DFT results

HISS run on tetragonal YBaF5 (P4/mmm, No. 123), (001) plane strained biaxially by -1.5% finished: calculated VBM–CBM gap = 9.7 eV
evGW0@PBEsol run on ZnPSe3 (R-3) finished: calculated VBM–CBM gap = 2.4 eV
HSE06 hybrid DFT run on MgCdZn3S5 (R3m), +2% biaxial strain in the (0001) plane, other dimensions held finished: calculated VBM–CBM gap = 2.8 eV
r2SCAN+D3(BJ) run on LiGaGe (F-43m) finished: calculated VBM–CBM gap = 0.3 eV
HISS+SOC run on CdAu2Al (Cm) finished: calculated VBM–CBM gap = 0.0 eV
r2SCAN+D3(BJ)+SOC run on 1T-VSe2, (0001) plane strained biaxially by +0.8% finished: calculated VBM–CBM gap = 0.0 eV
DD-RSH-CAM run on orthorhombic AlBN2 (Pmn21, No. 31), (100) plane strained biaxially by +3% finished: calculated VBM–CBM gap = 5.9 eV
r2SCAN meta-GGA run on sphalerite-type CdSe, [110] axis strained by +2%, remaining dimensions unchanged finished: calculated VBM–CBM gap = 0.9 eV [lab value: unstrained CdSe (sphalerite, F-43m): band gap 1.7 eV (300 K, direct)]
HSE06 hybrid DFT run on Ta6Zn2GaAl3 (C2) finished: calculated VBM–CBM gap = 0.0 eV
SG4 run on Hg2Zn3S2Te3 (R3m), +1% biaxial strain in the (10-10) plane finished: calculated VBM–CBM gap = 0.0 eV
HSE06 hybrid DFT run on rhombohedral ZnCN2 (R-3m, No. 166) finished: calculated VBM–CBM gap = 3.4 eV [lab value: ZnCN2 (I-42d): band gap 4.32 eV (indirect gap)]
WC run on orthorhombic ordered Sc0.25In0.5Al0.25N (Cmmm, No. 65) finished: calculated VBM–CBM gap = 1.0 eV
r2SCAN+D3(BJ) run on tetragonal CdK2GeSe4 (I-42m, No. 121) finished: calculated VBM–CBM gap = 2.1 eV
HSE06 hybrid DFT run on post-perovskite MgGeO3 (Cmcm) finished: calculated VBM–CBM gap = 4.7 eV [lab value: MgGeO3 (Pbca): optical gap 5.68 eV (polycrystal, 295 K, diffuse reflectance)]
r2SCAN-L run on orthorhombic Cu2Si (Immm, No. 71) finished: calculated VBM–CBM gap = 0.0 eV
HSE12s run on Sn4SeTe7 (Cm), on the lattice of Mo4SeTe7 finished: calculated VBM–CBM gap = 0.0 eV